{"formula": "W₄Mo₃", "sg": "Fmmm", "case": "+0.5% (001) biaxial strain", "xc": "PBEsol", "computed electronic band gap [eV]": 0.00}
{"formula": "SrMg₂N₂", "sg": "P4mm", "xc": "GW (G₀W₀@PBE)", "computed electronic band gap [eV]": 1.89}
{"formula": "SnFeH2", "sg": "Cmmm", "case": "on the lattice of TiFeH2", "xc": "PBE", "remark": "doubtful", "computed electronic band gap [eV]": 0.00}
{"formula": "Ruddlesden-Popper Ba₂SnO₄", "xc": "GW (G₀W₀@PBE)", "computed electronic band gap [eV]": 4.31}
{"formula": "Au₂In₃Sb", "sg": "R3m", "case": "-1.5% (0001) biaxial strain", "xc": "PBEsol", "computed electronic band gap [eV]": 0.00}
{"formula": "rock-salt PbTe", "sg": "Fm-3m", "lab value": "band gap = 0.31 eV (cubic, 298 K)", "xc": "LDA", "computed electronic band gap [eV]": 0.56}
{"formula": "cubic SrTiO3", "sg": "Pm-3m", "case": "started as Pm-3m", "lab value": "band gap = 3.25 eV (cubic perovskite)", "xc": "revPBE", "computed electronic band gap [eV]": 2.01}
{"formula": "Ge₄Se₃Te", "sg": "Pm", "xc": "PBE0@PBE", "computed electronic band gap [eV]": 1.54}
{"formula": "HgBiO₂", "sg": "P4mm", "xc": "r²SCAN", "computed electronic band gap [eV]": 0.00}
{"formula": "Al₂NP", "sg": "R3m", "case": "+2% biaxial strain parallel to (11-20), zero out-of-plane strain", "xc": "LDA", "computed electronic band gap [eV]": 0.00}
{"formula": "MgZn₂O₃", "sg": "P3m1", "case": "+1.5% (10-10) biaxial strain", "lab value": "MgZn2O3 (alloy, P63mc): band gap = 3.99 eV (film, optical transmission)", "xc": "PBEsol", "computed electronic band gap [eV]": 1.06}
{"formula": "Ga₂Al₂AsP₃", "sg": "Fmm2", "case": "+2% strain applied along the [010] axis", "xc": "GW (G₀W₀@PBE)", "computed electronic band gap [eV]": 1.96}
{"formula": "Ni₂InSb", "sg": "Fm-3m", "xc": "PBE", "computed electronic band gap [eV]": 0.00}
{"formula": "Ge2SbAlTe5", "sg": "P3m1", "xc": "r²SCAN", "remark": "doubtful: the gap is so narrow that the bands may be crossed or inverted", "computed electronic band gap [eV]": 0.10}
{"formula": "BaMg₂Sb₂", "sg": "P-3m1", "xc": "PBE", "computed electronic band gap [eV]": 0.87}
{"formula": "ferroelectric LiNbO3", "sg": "R3c", "lab value": "band gap = 3.76 eV (powder, diffuse reflectance)", "xc": "PBE0@PBE", "computed electronic band gap [eV]": 6.15}